Computed values

orthorhombic InAl$_{2}$Sb$_{3}$ (010) surface [Imm2], slab thickness = 13.5 Å | r2SCAN meta-GGA | theoretical band gap 0.87 eV
orthorhombic Al$_{2}$AsP (010) surface [Pmc2$_{1}$], slab thickness = 6.8 Å | HSE06@PBE | theoretical band gap 2.13 eV
half-Heusler NiMnSb [F-43m], (110) surface, 10.3 Å film | DFT-LDA | theoretical band gap 0.00 eV [lab value: bulk NiMnSb (C1_b half-Heusler, F-43m): band gap = 0 eV (metallic, no gap)]
monoclinic PbSeO$_{3}$ (001) surface [P2$_{1}$/m], slab thickness = 19.2 Å | GGA-PBEsol | theoretical band gap 2.92 eV [lab value: bulk PbSeO3 (P21/m): band gap = 3.17 eV]
FeRu$_{3}$, (0001) slab, film thickness ~8 Å | GGA-PBE (remark: doubtful) | theoretical band gap 0.00 eV
tetragonal Al$_{2}$Cd [I4/mmm] | GGA-PBEsol | theoretical band gap 0.00 eV
monoclinic GeSi$_{2}$N$_{4}$ [P2$_{1}$/m] | HSE06@PBE | theoretical band gap 5.08 eV
tetragonal EuCo$_{2}$Si$_{2}$ (101) surface [I4/mmm], slab thickness = 10.9 Å | GGA-PBE | theoretical band gap 0.00 eV [lab value: bulk EuCo2Si2 (I4/mmm): band gap = 0 eV (a metal, no gap)]
InGaP2 [P3m1], (11-20) surface, 8.0 Å film | HSE06 hybrid DFT | theoretical band gap 2.41 eV [lab value: bulk In0.5Ga0.5P (alloy): band gap = 1.99 eV (13 K, direct)]
rhombohedral In$_{2}$CTe (11-20) surface [R3m], slab thickness = 3.9 Å | GGA-PBEsol | theoretical band gap 1.12 eV
orthorhombic Sn$_{2}$Si$_{9}$Ge [Fmm2] | HSE06 hybrid DFT | theoretical band gap 0.71 eV
rhombohedral In$_{5}$P$_{2}$As$_{3}$ (11-20) surface [R3m], slab thickness = 8.5 Å | DFT-LDA | theoretical band gap 1.06 eV [lab value: In5P2As3 (alloy, F-43m): band gap = 0.79 eV (film, 77 K, photoluminescence)]
tetragonal SiO$_{2}$ (100) surface [I4$_{1}$/amd], slab thickness = 7.0 Å | HSE06@PBE | theoretical band gap 6.42 eV [lab value: bulk SiO2 (phase not stated): band gap = 9.0 eV (300 K)]
trigonal TiTaAlC (11-20) surface [P-3m1], slab thickness = 7.7 Å | r2SCAN meta-GGA | theoretical band gap 0.00 eV
tetradymite-type Sb$_{2}$SeTe$_{2}$ | r²SCAN+D3(BJ) | theoretical band gap 0.00 eV [lab value: band gap = 0.34 eV (296 K, optical transmission)]
WMoO6 [Pm], sheet, 1 layer | HSE06@PBE | theoretical band gap 2.75 eV
rhombohedral Au$_{2}$In$_{3}$Sn (10-11) surface [R-3m], slab thickness = 4.0 Å | r2SCAN meta-GGA | theoretical band gap 0.00 eV
diamond cubic Si [Fd-3m], (111) surface, 6.3 Å film, hydrogen-capped | HSEsol | theoretical band gap 2.06 eV [lab value: bulk Si (cubic, Fd-3m): band gap = 1.11 eV]
cubic NaLiSe (110) surface [F-43m], slab thickness = 4.6 Å | HSE06@PBE (remark: doubtful: the cells may differ in a second way, such as a distortion that only some of them made, so their differences needn't come from the stated change) | theoretical band gap 3.17 eV
clausthalite (PbSe), (110) surface plane, slab thickness = 11.0 Å | GGA-PBEsol | theoretical band gap 0.00 eV [lab value: bulk PbSe (Fm-3m): band gap = 0.27 eV (powder, diffuse reflectance)]
hexagonal BP [P6$_{3}$/mmc] | r2SCAN meta-GGA (remark: doubtful: so small a gap may close between the k-points) | theoretical band gap 0.06 eV [lab value: BP (zinc blende, F-43m): band gap = 2.0 eV]
cubic Mg$_{3}$P$_{2}$ (111) surface [Pn-3m], slab thickness = 13.8 Å | HSE06@PBE | theoretical band gap 2.06 eV [lab value: bulk Mg3P2 (Ia-3): band gap = 1.6 eV (approximate value)]
tetragonal HfZr$_{4}$O$_{10}$ (101) surface [I4/m], slab thickness = 8.5 Å | r2SCAN meta-GGA | theoretical band gap 4.43 eV
zinc-blende GaP [F-43m], (110) surface, 7.8 Å film | GGA-PBE | theoretical band gap 1.29 eV [lab value: bulk GaP (sphalerite, F-43m): band gap = 2.24 eV (298 K)]